Calculated properties

rock-salt CdTe [Fm-3m] by PET-OMAD-S (machine-learned potential) -> average volume per atom 26.9 Å³/atom; vs observed: CdTe (F-43m): volume 34.01 Å³/atom (diffraction)
CuAg3Cl4 [P-43m] by revPBE -> average volume per atom 26.5 Å³/atom
SnGaInMgN4 [No. 6] by DFT (PBEsol) -> average volume per atom 13.6 Å³/atom
SiO2 [No. 20] by DFT (PBEsol) -> average volume per atom 15.2 Å³/atom; vs observed: volume 15.08 Å³/atom (diffraction)
Ni3Pd2 [No. 139] by DFT (PBE) -> average volume per atom 12.8 Å³/atom
α-LiAlO2 [R-3m] by rigid-ion Morse (force field) -> average volume per atom 7.9 Å³/atom; vs observed: LiAlO2 (P41212): volume 10.52 Å³/atom (diffraction)
BaSrZrTiO6 [F-43m] by rigid-ion Morse (force field) -> average volume per atom 13.4 Å³/atom
hexagonal WSi2 [No. 181] by DFT (PBE) -> average volume per atom 13.6 Å³/atom; vs observed: WSi2 (I4/mmm): volume 13.48 Å³/atom (diffraction)
Zr2CaBaO6 [No. 123] by SevenNet-l3i5 (machine-learned potential) -> average volume per atom 14.9 Å³/atom
BiPtHf [No. 107] by SevenNet-0 (machine-learned potential) -> average volume per atom 23.1 Å³/atom
IrO2 [P42/mnm] by DFT-LDA -> average volume per atom 10.3 Å³/atom; vs observed: volume 10.68 Å³/atom (diffraction)
Al3YP3N [No. 8] by DFT (PBE) -> average volume per atom 19.9 Å³/atom
CsGeBrCl2 [Cm] by PET-OMat-S (machine-learned potential) -> average volume per atom 35.8 Å³/atom
Ca3P2O8 [R-3m] by SevenNet-l3i5 (machine-learned potential) -> average volume per atom 11.8 Å³/atom; vs observed: volume 11.42 Å³/atom (diffraction)
ScGe2NbO8 [No. 119] by DFT (PBEsol) -> average volume per atom 11.2 Å³/atom
TiSiO4 [I-4m2] by rigid-ion Morse (force field) -> average volume per atom 10.2 Å³/atom
Mo2WTaS5Se3 [No. 6] by PBE+D3(BJ) -> average volume per atom 18.6 Å³/atom
Al4Ni [No. 87] by EAM (force field) -> average volume per atom 14.2 Å³/atom
InYN2 [No. 123] by DFT (PBEsol) -> average volume per atom 13.6 Å³/atom
PtPdS2 [No. 98] by vdW-DF2 -> average volume per atom 21.2 Å³/atom
WS2 [No. 194] by PBE+D3(BJ) -> average volume per atom 17.4 Å³/atom; vs observed: volume 17.68 Å³/atom (diffraction)
zincblende MgTe by PBE+D3 -> average volume per atom 33.7 Å³/atom; vs observed: MgTe (P63mc): volume 32.42 Å³/atom (diffraction)
HgCd3Te4 [No. 215] by PET-MAD-S 1.6 (machine-learned potential) -> average volume per atom 35.3 Å³/atom
TiZrFe2Bi2Pb2O12 [No. 5] by MACE-MPA-0 (machine-learned potential) (remark: not the ground state) -> average volume per atom 14.8 Å³/atom
GaAlSc4N6 [No. 12] by DFT (PBEsol) -> average volume per atom 10.5 Å³/atom
Al3CuPt [No. 156] by EAM (force field) (remark: doubtful: it relaxed to a cell whose proportions differ from the given one's by over 8%) -> average volume per atom 15.8 Å³/atom
ZnBa2TeO6 [No. 225] by DFT (PBE) -> average volume per atom 14.5 Å³/atom
SnSiO4 [No. 31] by SevenNet-0 (machine-learned potential) -> average volume per atom 10.2 Å³/atom
beta-Sn by MACE-MPA-0 (machine-learned potential) -> average volume per atom 28.4 Å³/atom; vs observed: volume 27.05 Å³/atom (diffraction)
Ir2NiSi6 [No. 71] by DFT (PBE) -> average volume per atom 15.0 Å³/atom
Nb4P4SeS3 [No. 5] by DFT (PBEsol) -> average volume per atom 16.1 Å³/atom
CuCl [P42/ncm] by PET-OMat-S+D3(BJ) (machine-learned potential) -> average volume per atom 20.2 Å³/atom; vs observed: CuCl (P63mc): volume 21.25 Å³/atom (diffraction)